revPBE predicts that monoclinic FeRuTe₂Se₂ in P2/m, #10 (ε_biax = +1.5% in the (100) plane) (remark: doubtful) has a volume per atom of 20.9 Å3/atom. DFT (PBE) gives cubic Pd₃Ni in Pm3̄m, #221 an average DOS within approximately ±0.2 eV of the Fermi level of 1.726 states/eV per atom, a Fermi velocity averaged over the Fermi surface of 2.664 10⁵ m/s, a spin polarization ratio near the Fermi energy of -53.14 % and a largest local spin magnetic moment μ_spin of 0.807 μB. r2SCAN+rVV10 predicts that orthorhombic GeS has a computed bandgap of 1.27 eV. In the lab, GeS (Pnma) shows a band gap of 1.65 eV (orthorhombic, direct). DFT (PBEsol) gives monoclinic Ni₃CoO₄ in P2/m, #10 (-0.75% [100] uniaxial strain) a distance from oxygen to the furthest atom in its first coordination sphere of 2.079 Å and a mean strain normal to the load axis of 0.286 %. DFT-LDA gives tetragonal Pb₂SnS₃ in I4/mmm, #139 (-0.75% [001] uniaxial strain) a volume per atom of 23.9 Å3/atom. MS2 predicts that CdTe has a computed bandgap of 1.02 eV. As measured, it has a band gap of 1.49 eV (300 K). DFT (PBEsol) predicts that orthorhombic HfZrPb₂O₆ in Pmm2, #25 (remark: doubtful) has a hole conductivity effective mass (directional harmonic mean) of 0.559 m₀. DFT-LDA gives hexagonal ZrP in P6₃/mmc, #194 a computed bandgap of 0.00 eV. DFT-LDA predicts that rhombohedral CSi₃O₈ in R3m, #160 (remark: doubtful: it includes the strain energy of another functional's geometry) has a formation energy from the elements of -2.36 eV atom⁻¹. HSE06 hybrid DFT predicts that monoclinic TiLa₂MgO₆ in P2₁/c, #14 (+3% [100] uniaxial strain) has a computed smallest direct gap of 4.683 eV. r2SCAN meta-GGA gives a free-standing 2D crystal of MoWS₃Se (remark: doubtful: it includes the strain energy of another functional's geometry) a formation energy from the elements of -0.88 eV atom⁻¹. DFT (PBEsol) gives Sn2ZrTiO6 in P4mm a computed bandgap of 1.53 eV. PET-OMat-S (machine-learned potential) gives tetragonal SnPbS₂ in P4/mmm, #123 (same cell size and shape as PbSnSe₂) an incompressibility of 35 GPa. r2SCAN meta-GGA gives tetragonal ZrHfCaBaO₆ in I4̄, #82 (+1% (100) biaxial strain, out-of-plane dimension fixed) an average nearest-neighbor distance of 2.202 Å, a minimum distance from Hf to its nearest neighbors of 2.084 Å and a distance from hafnium to the furthest atom in its first coordination sphere of 2.095 Å. DFT (PBE) gives MgZn4S5 in R3m (+1.5% biaxial strain in the (0001) plane) a lattice strain Δd/d0 of the (0001) planes of -0.924 %. DFT (PBEsol) gives Hf2GeO6 in P-3m1 a hole conductivity effective mass (directional harmonic mean) of 0.960 m₀. AM05 predicts that B2 AuZn in Pm-3m (+2% biaxial strain in the (001) plane) has a volume per atom of 15.4 Å3/atom. When unstrained AuZn (Pm-3m) is measured, the volume is 15.58 Å³/atom (diffraction). PBE+D3(BJ) gives monoclinic Al₆P₂As₃Sb in Cm, #8 (+0.8% [001] uniaxial strain) a computed smallest direct gap of 1.342 eV. HSE06 hybrid DFT gives inverse perovskite SnCa₃O (same cell size and shape as Ca₃PbO) a computed bandgap of 0.46 eV. rSCAN predicts that InGaAlP3 in P3m1 has a volume per atom of 22.0 Å3/atom. DFT (PBE) gives orthorhombic Hf₂BiKO₆ in Amm2, #38 (ε_biax = +4.5% in the (001) plane) a computed smallest direct gap of 3.438 eV. DFT (PBEsol) gives orthorhombic SnGe₉ in Imm2, #44 a volume per atom of 23.9 Å3/atom. PET-OMat-S+D3(BJ) (machine-learned potential) predicts that SnO in Cmc21 has a volume per atom of 17.2 Å3/atom. As measured, it has a volume of 19.88 Å³/atom (diffraction). RPBE gives tetragonal TaSiC₂ in P4̄m2, #115 a formation energy from the elements of 0.17 eV atom⁻¹.